* YTiO₃ [P3m1, No. 156], 10 GPa: LDA net magnetization 0.2 μB per atom; vs measured: YTiO3 (phase not stated) at ambient pressure: saturation moment per atom = 0.168 μB (4.2 K, b and c are easy axes, magnetization)
* TaTiPb₂O₆ [Pmm2, No. 25], 1.5 GPa: GGA-PBEsol net magnetization 0.1 μB per atom
* cubic CaRuO3 [Pm-3m]: optB88-vdW net magnetization 0.3 μB per atom
* layered NiLiO₂, biaxially strained by +1.2% in the (0001) plane: GGA-PBE net magnetization 0.2 μB per atom
* MnLi₂Si₂O₆ [C2/c, No. 15]: PBE+U net magnetization 0.5 μB per atom
* Ni₂FeAg₃O₆ [C2/m, No. 12]: PBE+U net magnetization 0.6 μB per atom
* PdCuNa₄F₈ [P-1, No. 2], biaxially strained by -1.6% in the (100) plane: vdW-DF-cx net magnetization 0.1 μB per atom
* FePdCo [P-3m1, No. 164]: LDA (VWN) net magnetization 1.5 μB per atom
* Ru₂PbSrO₆ [I-42m, No. 121], biaxially strained by -0.5% in the (110) plane: GGA-PBEsol net magnetization 0.3 μB per atom
* HfCoNiSi2 [I-4m2]: GGA-PBE net magnetization 0.2 μB per atom
* Co₂Hf [Fd-3m, No. 227]: r²SCAN (remark: doubtful) net magnetization 0.7 μB per atom
* Y10NiCd3 [P63/mmc]: GGA-PBE net magnetization 0.0 μB per atom
* PtNi [P-6m2, No. 187]: GGA-PBE net magnetization 0.5 μB per atom; vs measured: Ni0.5Pt0.5 (alloy, Fm-3m): saturation moment per atom = 0.22 μB (average moment per atom)
* NiPd [P-6m2, No. 187], biaxially strained by +0.75% in the (10-10) plane: GGA-PBEsol net magnetization 0.5 μB per atom
* NiPtCsF₆ [Imma, No. 74]: r²SCAN net magnetization 0.2 μB per atom
* CdMnO2 [R-3m], -1.2% biaxial strain in the (0001) plane: GGA-PBE net magnetization 1.2 μB per atom
* NaCrW2O8 [P2/c]: PBE+U net magnetization 0.0 μB per atom
* B2 FeCo: GGA-PBEsol net magnetization 2.2 μB per atom; vs measured: saturation moment per atom = 2.5 μB (0 K)
* L10 FePt [P4/mmm]: WC net magnetization 1.6 μB per atom; vs measured: net moment = 1.7 μB/atom
* FeNaSe₂O₈ [C2/m, No. 12]: r²SCAN net magnetization 0.4 μB per atom
* CrSc₂YO₆ [Cmc2₁, No. 36]: r²SCAN net magnetization 0.3 μB per atom
* Co [Im-3m, No. 229]: GGA-PBE net magnetization 1.7 μB per atom; vs measured: saturation moment per atom = 1.41 μB (bcc)
* BiCe₂O₂ [I4/mmm, No. 139]: SCAN net magnetization 0.3 μB per atom
* Ni₂RuGe [Fm-3m, No. 225], cell parameters taken from RuNi₂Sn: GGA-PBEsol net magnetization 0.2 μB per atom
* NiPt₂Co [Pmmm, No. 47], biaxially strained by -4.5% in the (001) plane: AM05 net magnetization 0.7 μB per atom
* NiPtFeMn [Pmmm, No. 47], +2.25% [100]/[010] shear strain: LDA net magnetization 0.0 μB per atom
* Ni₉Fe₂Mn [Cmmm, No. 65], biaxially strained by +1.6% in the (001) plane: revTPSS net magnetization 1.3 μB per atom
* MnMgGe [P4/nmm, No. 129], under uniaxial strain of -0.75% in the [001] direction: GGA-PBE net magnetization 0.7 μB per atom
* Cr₂ScSi₂ [P2/c, No. 13]: GGA-PBE net magnetization 0.0 μB per atom
* Hf₂FeLiO₆ [Pmm2, No. 25], 8 GPa: HSE net magnetization 0.5 μB per atom
* TiVS4, sheet, on the lattice of HfVS4: GGA-PBEsol net magnetization 0.2 μB per atom
* Cr₄Cu₃SrO₁₂ [Im-3, No. 204]: PBE+U net magnetization 0.2 μB per atom